RbCs3BrICl2 [P4/mmm] by HSE06@PBE => calculated band gap 5.17 eV
HfSnSe2Te2, sheet, keeping the HfTiSe2Te2 lattice by DFT-PBE => mean distance to the nearest neighbour 2.732 Å, height between the outermost atoms 3.849 Å, mean distance from the Sn site to its 6 nearest neighbours 2.802 Å
diamond cubic elemental silicon [Fd-3m] by rVV10 => Poisson's ratio (Hill average) 0.209, Vickers hardness (empirical estimate) 9.492 GPa, longitudinal speed of sound in a polycrystal 8.691 km/s, transverse speed of sound in a polycrystal 5.273 km/s, elastic Debye temperature 632.6 K [experimental value: Poisson's ratio = 0.22 (diamond, single crystal), Knoop hardness = 1150 kgf/mm² (cubic, 298 K), longitudinal speed of sound = 9.1 km/s, transverse speed of sound = 5.3 km/s (cubic), Debye temperature = 645 K (diamond, 300 K)]
SnSiO4 [Cmmm], on the lattice of SnGeO4 by HSE06@PBE => calculated band gap 2.65 eV
ZrVN2 [R-3m] by DFT-r2SCAN => volume 10.4 Å³/atom
SnSi3C2Ge2 [Cm] by PET-OMat-S (machine-learned potential) => volume 17.0 Å³/atom
FeSb [Cmcm], +1% biaxial strain in the (001) plane, other dimensions held by DFT-PBEsol => density of states within about 0.4 eV of the Fermi level 0.854 states/eV per atom, largest spin moment on one atom 1.521 μB, energy relative to the unstrained cell 2.819 meV/atom, mean in-plane stress, positive in tension 2.670 GPa
lead zirconate titanate 50/50 [P4/mmm] by DFT-PBE => hole mass (harmonic mean over directions) 0.417 m_e
Li2ClI [Amm2] by rev-vdW-DF2 => electron effective mass 0.42 m_e
HfWMo2N4 [P3m1], at 5 GPa by DFT-PBEsol => density of states within about 0.2 eV of the Fermi level 0.350 states/eV per atom
CdZn2O3 [Imm2], +1% biaxial strain in the (001) plane by DFT-PBEsol => energy relative to the unstrained cell 0.600 meV/atom, mean in-plane stress, positive in tension 0.715 GPa
MoPdGe [P4/nmm] by PET-MAD-S 1.6 (machine-learned potential) => shear modulus (Hill average) 25.10 GPa, Young's modulus (Hill average) 71.71 GPa, elastic constant C11 211.0 GPa, elastic constant C12 187.7 GPa, elastic constant C13 101.0 GPa, elastic constant C33 305.3 GPa
Ir2CoPtAl4 [Cmmm] by DFT-r2SCAN => calculated band gap 0.00 eV
boron monophosphide [F-43m], keeping the BAs lattice by r2SCAN+D3(BJ)-ATM => mean electronic relative permittivity 8.932, long-wavelength refractive index (mean over directions) 2.989, birefringence (extraordinary less ordinary index) 0.000 [experimental value: unstrained BP (zinc-blende, F-43m): electronic permittivity = 8.2; unstrained BP (zincblende, F-43m): refractive index = 3.1 (visible range)]
PtNi3SiGe3 [Pm], -0.8% uniaxial strain along [001] by DFT-PBE => density of states within about 0.2 eV of the Fermi level 0.326 states/eV per atom, energy relative to the unstrained cell 0.381 meV/atom, uniaxial stress, positive in tension -1.036 GPa
Sr2HfTiO6 [P4/mmm], -1% uniaxial strain along [100] by PBE+U (remark: doubtful) => hole mass (harmonic mean over directions) 1.233 m_e
Ru2PtPd2Ni3 [Pmm2] by DFT (LDA) => density of states within about 0.2 eV of the Fermi level 1.582 states/eV per atom
SnGeSi6 [P-42m] by DFT (LDA) => volume 21.5 Å³/atom
Ga2GeSiO7 [Cm] by HSE06@PBE => calculated band gap 4.23 eV
Sc4AlN5 [Immm] by DFT-PBEsol => formation energy -1.86 eV/atom
Cs2K4Mn2O5 [P4_2/mnm] by DFT-r2SCAN => largest spin moment on one atom 4.220 μB
In2Ga2Sb3P [R3m], +4.5% uniaxial strain along [11-20] by r2SCAN+D4 => volume 29.9 Å³/atom
SnSi5 [I-4m2], uniaxial ε_[100] = -3.6%, ε_⊥ = 0 by GFN1-xTB (tight binding) => energy relative to the unstrained cell 14.01 meV/atom, uniaxial stress, positive in tension -5.438 GPa
ZrTi5N4O6 [Cm], +1% (001) biaxial strain, out-of-plane dimension fixed by DFT-PBE => mean distance to the nearest neighbour 1.982 Å, shortest distance from Zr to its first shell of neighbours 2.028 Å, longest distance from Zr to its first shell of neighbours 2.267 Å
β-trilithium phosphate by DFT-PBE => volume 9.9 Å³/atom [experimental value: volume = 9.72 Å³/atom (diffraction)]
MgCdTe2 [P4/mmm], -1% [001] uniaxial strain by DFT (LDA) => lattice constant a 4.184 Å, lattice constant c 5.850 Å, density 6.355 g/cm³, mean distance to the nearest neighbour 2.925 Å, shortest distance from Mg to its first shell of neighbours 2.925 Å, longest distance from Mg to its first shell of neighbours 2.958 Å
Bi2Te2Se, sheet, +1% biaxial strain in its plane by WC => electron effective mass 0.08 m_e
NiRu3Si8 [Pm-3m], keeping the Co3NiSi8 lattice by SCAN => density of states within about 0.4 eV of the Fermi level 0.332 states/eV per atom
rocksalt lithium chloride [Fm-3m], +1% [111] uniaxial strain by PET-MAD-S 1.6 (machine-learned potential) (remark: without LO-TO splitting) => highest zone-center phonon 187 cm-1 [experimental value: LiCl (Fm-3m): highest zone-centre phonon = 201 cm⁻¹ (film, far-infrared transmission)]
SiC [P-6m2], +3.6% biaxial strain in the (0001) plane, other dimensions held by GFN1-xTB (tight binding) (remark: doubtful) => hole mass (harmonic mean over directions) 1.788 m_e [experimental value: unstrained SiC (phase not stated): hole mass = 1 m_e (mean value)]
CSi11 [R3] by DFT-PBEsol (remark: doubtful: it includes the strain energy of another functional's geometry) => formation energy 0.10 eV/atom
Al3P2As [P3m1], keeping the Ga3P2As lattice by GW (G0W0@PBE) => calculated smallest direct gap 3.213 eV